{"compound": "Ge3Si8C", "space_group": "Cm", "system": "-4.5% uniaxial strain along [100]", "method": "PBEsol", "calculated band gap [eV]": 0.00}
{"compound": "VTi3Ge4Si4", "space_group": "Imm2", "method": "PBE", "calculated band gap [eV]": 0.00}
{"compound": "cubic perovskite rubidium tin iodide", "method": "mBJ+SOC", "calculated band gap [eV]": 0.31}
{"compound": "intermetallic Fe3CoMn3", "space_group": "Cm", "system": "-0.5% biaxial strain parallel to (100)", "method": "PBEsol", "remark": "doubtful", "calculated band gap [eV]": 0.00}
{"compound": "GeZrO4", "space_group": "Pmmn", "method": "GW (G₀W₀@PBEsol)", "calculated band gap [eV]": 2.65}
{"compound": "Ca4Sb2O", "space_group": "I4/mmm", "system": "lattice fixed to that of Ca4As2O", "method": "PBE+D3+SOC", "calculated band gap [eV]": 0.50}
{"compound": "strontium nitride bromide", "space_group": "R-3m", "method": "HSE06@PBE", "calculated band gap [eV]": 3.06}
{"compound": "CdBaPF", "space_group": "P4/nmm", "method": "GW (G₀W₀@PBEsol)", "calculated band gap [eV]": 1.86}
{"compound": "magnesium lead tin sulfide (MgPb2Sn3S6)", "space_group": "P4/mmm", "method": "PBE", "calculated band gap [eV]": 0.00}
{"compound": "antiperovskite Ca3NSb", "system": "lattice fixed to that of Ca3NBi", "method": "PBE", "calculated band gap [eV]": 0.31}
{"compound": "norsethite MgBaC2O6", "space_group": "R-3c", "method": "HSE06@PBE", "calculated band gap [eV]": 6.53}
{"compound": "Mn", "space_group": "Fm-3m", "system": "at 6 GPa", "method": "AM05", "remark": "doubtful", "calculated band gap [eV]": 0.00, "measured": "Mn (P4132) at ambient pressure: band gap = 0 eV (a metal, no gap)"}